Computed values

zincblende AlAs in F$\bar{4}$3m, at 1 GPa | PBEsol | volume: 22.6 Å³ per atom; vs experimental value: AlAs (F-43m) at ambient pressure: volume 22.67 Å³/atom (diffraction)
KMgSb in P4/nmm, -3% biaxial strain in the (110) plane | r2SCAN+D4 | volume: 30.2 Å³ per atom; vs experimental value: unstrained KMgSb (P4/nmm): volume 31.65 Å³/atom (diffraction)
Cu$_{2}$NF in P$\bar{4}$m2, -1.6% biaxial strain in the (001) plane | PBE | volume: 11.9 Å³ per atom
CdZn$_{5}$O$_{6}$ in Cm | revPBE | volume: 13.2 Å³ per atom
NbWHf2O8 in Immm | MACE-MPA-0 (machine-learned potential) | volume: 12.8 Å³ per atom
MgCdHgS$_{3}$ in P3m1 | PBEsol | volume: 24.3 Å³ per atom
Nb$_{2}$CN in P4/mmm | PBEsol | volume: 10.7 Å³ per atom
Fe$_{2}$CoNi in P2/m, +2% uniaxial strain along [010] | PET-OMat-S (machine-learned potential) | volume: 11.4 Å³ per atom